DFT results

PBEsol+U+D3(BJ) run on ZnGa2SiO6 (No. 164) finished: volume = 10.5 Å³ per atom
MACE-MPA-0 (machine-learned potential) run on TiHfGaAl (No. 47) finished: bulk modulus = 118 GPa
r²SCAN+D3(BJ) run on 2H-WSe2 (P63/mmc), +1% uniaxial strain along [11-20] finished: calculated smallest direct gap = 1.559 eV [observed: unstrained WSe2 (P63/mmc): smallest direct gap = 1.69 eV (0 K, reflectance of the A exciton)]
PBEsol run on GeSi3 (No. 160), +0.8% biaxial strain in the (0001) plane finished: energy relative to the unstrained cell = 1.660 meV/atom, mean in-plane stress, positive in tension = 1.608 GPa